With r²SCANh, we obtain for PdV$_{2}$O$_{6}$ (C2/c, No. 15) a computed E$_{g}$^dir of 1.68 eV, a computed band gap including spin-orbit coupling of 1.66 eV, a mass per unit volume of 4.05 g/cm³ and a formation energy with respect to competing phases of 19 meV per atom. Calculations on Mg8ZnN6 (P63/mcm) with DFT (r2SCAN) yield a cell volume per atom of 12.4 Å³/atom. With DFT (r2SCAN), we obtain for the (116) surface of Cu9SbAs2S12 (I-42m) an E$_{surf}$ of 0.35 J/m². With DFT (r2SCAN), we obtain for MnSc$_{7}$V$_{8}$O$_{32}$ (P1, No. 1) a cell volume per atom of 10.4 Å³/atom. With r²SCAN+U, we obtain for Ca$_{2}$Nd$_{2}$FeNb$_{3}$O$_{14}$ (P2/c, No. 13) a bulk elastic modulus of 168 GPa. With r²SCAN+rVV10, we obtain for K$_{3}$GaSe$_{3}$ (P2$_{1}$/c, No. 14) a cell volume per atom of 30.3 Å³/atom. With DFT (r2SCAN), we obtain for LiNbWO$_{6}$ (R3, No. 146) a cell volume per atom of 11.7 Å³/atom. Experiment gives LiNbWO6 (P-421m) a volume of 11.29 Å³/atom (diffraction). With r²SCAN+rVV10, we obtain for RhTe (P63/mmc) a net magnetic moment μ of 0.00 Bohr magnetons per atom. With r²SCAN+U, we obtain for a neutral Ni vacancy in Li2NiSiO4 (Pmn21) a change in net magnetic moment per vacancy of 2 μB. With r²SCAN+U, we obtain for Ba15Cu8CoO24 (P1) a shear modulus G of 37 GPa and a Young's modulus of elasticity of 96 GPa. Calculations on Li$_{3}$TlCl$_{6}$ (C2/m, No. 12) with hybrid DFT (HSE06) yield a computed band gap E$_{g}$ of 3.60 eV. With DFT (r2SCAN), we obtain for the (013) surface of Y2FeCo2 (Immm) an E$_{surf}$ of 1.36 J/m². Calculations on the (211) surface of NbMo4Si3 (I4/mcm) with DFT (r2SCAN) yield a workfunction of 4.50 eV. Calculations on the (101) face of Ta$_{6}$Cr$_{3}$Co$_{3}$C$_{2}$ (Imm2, No. 44) with DFT (r2SCAN) (remark: on the TaCo side of (101), next to Co and Ta) yield a NH$_{3}$ dissociated-state energy with the fragments next to each other (r2SCAN meta-GGA) of -2.36 eV. With DFT (r2SCAN), we obtain for a neutral vacancy on the Zn sublattice in Sr$_{2}$Pd$_{7}$ZnP$_{3}$ (I$\bar{4}$m2, No. 119) (Zn-rich) a formation enthalpy of 2.43 eV. With r²SCAN+U, we obtain for ScV2O6 (Cm) a mass per unit volume of 3.99 g/cm³ and a formation energy with respect to competing phases of 54 meV per atom.